tetragonal BaSr<sub>3</sub>Pd (I4mm) by LDA => mean density of states in a window of roughly ±0.2 eV centred on E<sub>F</sub> 0.722 states/eV per atom
tetragonal perovskite potassium niobate by r2SCAN+D3(BJ)-ATM => wavenumber of the lowest-lying optical phonon at the Brillouin zone centre (negative if imaginary) -119.0 cm^-1, ε<sub>∞</sub> (isotropic average) 5.123, long-wavelength refractive index n<sub>∞</sub> averaged over polarisation directions 2.263, optical birefringence (extraordinary minus ordinary) -0.202; vs measured: KNbO3 (Amm2): electronic permittivity 4.69, refractive index 2.3; KNbO3 (orthorhombic, Amm2): size of the birefringence 0.1323 (single crystal, at 1064 nm)
monoclinic Ta<sub>2</sub>Nb<sub>2</sub>AsP<sub>3</sub> (Cm) by HSE03 => E<sub>mix</sub> (ref. Nb<sub>4</sub>AsP<sub>3</sub> and Ta<sub>4</sub>AsP<sub>3</sub>, both Cm) -1.242 meV/atom
MgIn2SeS3 (P1), +2.4% uniaxial strain along [100] by SevenNet-0 (machine-learned potential) => strain-induced change in total energy 1.098 meV/atom, uniaxial stress (tension positive) 0.554 GPa
trigonal Ga<sub>6</sub>NP<sub>4</sub>As (P3m1) by HSE06 (remark: doubtful: the gap is so narrow that the bands may be inverted) => directional harmonic mean hole mass ⟨1/m<sub>h</sub>*⟩⁻¹ 0.182 m_0
orthorhombic Si<sub>2</sub>CGe (Pmm2), -2.25% strain along [010], no Poisson relaxation by LDA => mean density of states in a window of roughly ±0.2 eV centred on E<sub>F</sub> 0.185 states/eV per atom, ⟨v<sub>F</sub>⟩ 5.306 10⁵ m/s
211 MAX phase vanadium aluminum carbide, ε<sub>biax</sub> = -0.5% in the (10-10) plane by r2SCAN => electron-phonon resistivity at 300 K 18 micro-ohm cm; vs measured: unstrained V2AlC (P63/mmc): resistivity 25 μΩ cm (300 K)
monoclinic CaAlInO<sub>4</sub> (P2<sub>1</sub>/m) by PBEsol (remark: doubtful) => directional harmonic mean hole mass ⟨1/m<sub>h</sub>*⟩⁻¹ 2.275 m_0